rock salt SSr | DFT-LDA | bulk modulus 60 GPa [measured: bulk modulus = 58 GPa (powder)]
GeMg2O6Sn (R3) | DFT (PBEsol) (remark: doubtful) | hole mass (harmonic mean over directions) 1.883 m_e
CN4Si2 (Aea2), +2% equibiaxial strain in (001) | DFT (PBE) | computed smallest direct gap 4.391 eV
HgMg2SeTe2 (P3m1) | WC (remark: without LO-TO splitting) | highest zone-center phonon 273 cm-1
CdO3Zn2 (Cm) | DFT (PBEsol) (remark: doubtful: the gap is so narrow that the bands may be crossed or inverted) | computed smallest direct gap 0.136 eV
N5NbTi3Zr (I4mm) | MACE-MPA-0 (machine-learned potential) | elastic constant C44 91.30 GPa
BNbRu (P-62m), uniaxial strain ε = +1.5% along [11-20] | DFT (PBE) | density of states within about 0.2 eV of the Fermi level 0.657 states/eV per atom | uniaxial stress, positive in tension 4.794 GPa
Hf3ZrO8 (Amm2), +1.5% biaxial strain in the (001) plane | DFT (PBE) | mean in-plane stress, positive in tension 7.987 GPa
Mo2Nb (I4/mmm) | optB88-vdW | elastic Debye temperature 414.5 K
HfO2 (Pca2_1), +1.5% equibiaxial strain in (001) | HSE06@PBE | computed smallest direct gap 6.572 eV [measured: unstrained HfO2 (phase not stated): smallest direct gap = 5.9 eV]
CuGaO8W2 (P2), +1.5% equibiaxial strain in (100) | DFT (PBEsol) | lattice constant a 4.533 Å | lattice constant b 5.720 Å | lattice constant c 5.012 Å | density 8.036 g/cm³ | mean distance to the nearest neighbour 1.897 Å | shortest distance from Cu to its first shell of neighbours 2.066 Å
ordered Ga0.5In0.5N (Cm), with the lattice vectors of ScInN2 | DFT (PBEsol) | mean distance to the nearest neighbour 2.083 Å | mean distance from the Ga site to its 6 nearest neighbours 2.257 Å
GaLa2O6Ti (P4/mmm) | MACE-MPA-0 (machine-learned potential) | lowest optical phonon at the zone centre (negative if imaginary) 38.56 cm⁻¹
ordered SnS0.75Se0.25 (Cmmm), +2.25% equibiaxial strain in (001) | DFT-LDA | computed band gap 0.00 eV [measured: SnS0.75Se0.25 (alloy, orthorhombic, Pnma): smallest direct gap = 1.2 eV (film, UV-Vis transmission)]
cubic O3W, -3% equibiaxial strain in (110) | DFT (PBEsol) (remark: without LO-TO splitting) | highest zone-center phonon 734 cm-1
Ti2SO (Imm2), +2% uniaxial strain along [100] | DFT (PBEsol) | longest distance from O to its first shell of neighbours 2.224 Å | mean transverse strain -0.647 %
Cs2CuF6Ni (P4/mmm) | PBE+U | largest spin moment on one atom 1.850 μB
NSc (Fm-3m), with the lattice vectors of TiN | DFT (PBEsol) | bulk modulus 428 GPa [measured: NSc (Fm-3m): bulk modulus = 221 GPa (powder, synchrotron XRD in a diamond anvil cell to 53.9 GPa)]
TiTa (P3m1), at 3 GPa | DFT (PBEsol) | density of states within about 0.2 eV of the Fermi level 1.421 states/eV per atom
ZrTiSe4, sheet, +1% biaxial strain in its plane | DFT (PBEsol) (remark: doubtful) | density of states within about 0.2 eV of the Fermi level 0.150 states/eV per atom
In3O6Sc (R32), R32 ordering, 50% unlike pairs | SevenNet-l3i5+D3(BJ) (machine-learned potential) | volume 12.7 Å³/atom
AsCu3P (P-6m2) | DFT (PBEsol) | lattice constant a 3.792 Å | lattice constant c 6.738 Å | density 5.868 g/cm³ | mean distance to the nearest neighbour 2.247 Å | shortest distance from As to its first shell of neighbours 2.488 Å | longest distance from As to its first shell of neighbours 2.488 Å
CuIn (P-6m2), on the lattice of AgIn | LAK | density of states within about 0.2 eV of the Fermi level 0.349 states/eV per atom | mean Fermi velocity 10.21 10⁵ m/s
AuCl6Cs2Ga (Fm-3m) | DFT (PBEsol) | volume 26.2 Å³/atom